{"formula": "Sn2O", "sg": "P-3m1", "xc": "GGA-PBE", "crystal density [g/cm^3]": 7.064, "nearest-neighbor distance averaged over all atoms [Å]": 2.515, "lattice parameter a [Å]": 3.267, "lattice parameter c [Å]": 6.443, "mean bond length between the Sn site and its 3 nearest neighbours [Å]": 2.515}
{"formula": "cubic perovskite SrNbO3", "sg": "Pm-3m", "xc": "PET-MAD-S 1.6 (machine-learned potential)", "atomic volume [Å³/atom]": 13.2, "measured": "SrNbO3 (Pnma): volume = 13.07 Å³/atom (diffraction)"}
{"formula": "Ir2NiPtSi4", "sg": "No. 6", "case": "+1.2% uniaxial strain along [100]", "xc": "GGA-PBE", "lattice parameter a [Å]": 5.484, "b-axis length [Å]": 3.471, "lattice parameter c [Å]": 6.008, "crystal density [g/cm^3]": 10.90, "nearest-neighbor distance averaged over all atoms [Å]": 2.395, "shortest bond length from Si to its first coordination sphere [Å]": 2.371}
{"formula": "HgMg3S2Se2", "sg": "No. 156", "xc": "MACE-MPA-0 (machine-learned potential)", "heat of formation [eV/atom]": -1.02}
{"formula": "CdP2Zn2", "sg": "No. 111", "xc": "PET-OMat-S (machine-learned potential)", "remark": "without LO-TO splitting", "maximum zone-center phonon frequency (no LO-TO splitting) [cm^-1]": 353}
{"formula": "luzonite-type Ga3InN4", "xc": "PET-OMAD-S (machine-learned potential)", "atomic volume [Å³/atom]": 12.3}
{"formula": "Ti3Ni2Al4", "sg": "C222", "case": "on the lattice of W3Ni2Al4", "xc": "GGA-PBEsol", "nearest-neighbor distance averaged over all atoms [Å]": 2.539, "average distance from the Ti site to its first coordination shell [Å]": 2.719}
{"formula": "CuInLiS3", "sg": "No. 44", "case": "at 1.5 GPa", "xc": "GGA-PBEsol", "calculated bandgap energy [eV]": 0.00}
{"formula": "fcc Fe", "sg": "Fm-3m", "xc": "PET-OMat-S (machine-learned potential)", "remark": "not the ground state", "polycrystalline longitudinal elastic wave velocity vl [km/s]": 5.155, "shear sound speed (polycrystalline) [km/s]": 3.328, "Debye temperature (elastic) [K]": 499.3, "measured": "Fe (Im-3m): longitudinal speed of sound = 5.95 km/s (polycrystal, 295 K), transverse speed of sound = 3240 m/s (293 K); Fe (α (bcc), Im-3m): Debye temperature = 470 K (ferromagnetic)"}
{"formula": "CuO2Zn", "sg": "No. 115", "xc": "r²SCAN", "net magnetization [μB/atom]": 0.25}
{"formula": "Ca2O6SnTi", "sg": "No. 123", "case": "at 3 GPa", "xc": "GLLB-SC", "calculated minimum direct band gap [eV]": 4.579}
{"formula": "B4AlNP4", "sg": "R3m", "xc": "GFN1-xTB (tight binding)", "atomic volume [Å³/atom]": 12.0}
{"formula": "Mn2NiO3", "sg": "P-3m1", "xc": "RPBE", "largest local magnetic moment (spin contribution) [μ_B]": 4.366}
{"formula": "B2GeO6Pb", "sg": "No. 148", "case": "+1.5% biaxial strain in the (0001) plane", "xc": "LDA", "calculated bandgap energy [eV]": 3.44}
{"formula": "BiFe2O6Ru", "sg": "No. 146", "case": "at 5 GPa", "xc": "GGA-PBEsol", "remark": "not the ground state", "density of electronic states g(E) within roughly 0.2 eV on either side of the Fermi level [states/eV per atom]": 0.618, "DOS spin polarization near EF [%]": -68.28, "largest local magnetic moment (spin contribution) [μ_B]": 3.472}
{"formula": "AlO8SbSr4", "sg": "No. 12", "xc": "GGA-PBE", "lowest zone-center optical phonon frequency (negative if imaginary) [cm^-1]": 95.64}
{"formula": "W3Pt", "sg": "Pm-3m", "xc": "r²SCAN", "density of electronic states g(E) within roughly 0.2 eV on either side of the Fermi level [states/eV per atom]": 0.680, "mean Fermi speed [10⁵ m/s]": 6.622}
{"formula": "Al4NiPt3", "sg": "No. 146", "case": "+2.4% biaxial strain in the (0001) plane", "xc": "GGA-PBEsol", "strain energy Es [meV/atom]": 15.12, "average of the two in-plane principal stresses (tension taken as positive) [GPa]": 7.034}
{"formula": "B6N5P", "sg": "No. 155", "case": "at 1 GPa", "xc": "GFN1-xTB (tight binding)", "CBM effective mass [m_0]": 1.30}
{"formula": "C2HfSi", "sg": "No. 186", "xc": "GGA-PBE", "atomic volume [Å³/atom]": 13.4}
{"formula": "InN2Sc", "sg": "No. 12", "xc": "SevenNet-l3i5 (machine-learned potential)", "Hill shear modulus [GPa]": 87.51, "Hill Young's modulus EH [GPa]": 225.7}
{"formula": "Ca6Cl6PSb", "sg": "No. 123", "xc": "PET-OMAD-S (machine-learned potential)", "C44 [GPa]": 18.26, "Poisson's ratio νH in the Hill approximation": 0.232, "polycrystalline longitudinal elastic wave velocity vl [km/s]": 5.227, "shear sound speed (polycrystalline) [km/s]": 3.088, "Debye temperature (elastic) [K]": 338.7}
{"formula": "Li2NiO4Zr", "sg": "No. 12", "case": "-1.6% uniaxial strain along [010]", "xc": "rigid-ion Morse (force field)", "strain energy Es [meV/atom]": 2.120, "uniaxial stress σ (positive in tension) [GPa]": -4.213}
{"formula": "MnBr2", "sg": "C2/m", "case": "+1.5% shear strain between [010] and [001]", "xc": "rev-vdW-DF2", "calculated bandgap energy [eV]": 1.49, "measured": "MnBr2 (P-3m1): band gap = 4.4 eV (film, 1 layer, 1.7 K, scanning tunnelling spectroscopy)"}